r2SCAN+rVV10 predicts that Mn2GeC [P63/mmc] has a cell volume per atom of 11.1 Å^3/atom. DFT (r2SCAN) predicts that Pd2 Sr1 Tl2 [No. 62] has a cell volume per atom of 24.5 Å^3/atom. DFT-PBEsol gives tetragonal pentamolybdenum trisilicide [No. 140] a cell volume per atom of 14.0 Å^3/atom. As measured, it has a volume of 14.17 Å³/atom (diffraction). DFT (r2SCAN) predicts that LaFe2Al10 [Cmcm] has a cell volume per atom of 15.9 Å^3/atom. DFT (r2SCAN) gives NaCl-type thulium phosphide a cell volume per atom of 21.7 Å^3/atom. r2SCAN+U predicts that Ca3 Ga1 O12 Sc1 Si3 [No. 206] has a cell volume per atom of 11.1 Å^3/atom. DFT (r2SCAN) gives Y2HfO5 [Cmcm] a cell volume per atom of 15.5 Å^3/atom. DFT (r2SCAN) predicts that Ca2 Cl1 O4 V1 [No. 57] has a cell volume per atom of 15.5 Å^3/atom. Experiment gives it a volume of 15.56 Å³/atom (diffraction).